| Crystal | Space group | Case | Method | Volume per atom [Å3/atom] | experiment |
|---|---|---|---|---|---|
| Cl | Cmce | at 3 GPa | HSE06+D3 | 23.7 | Cl (Cmce) at ambient pressure: volume 29.12 Å³/atom (160 K, diffraction) |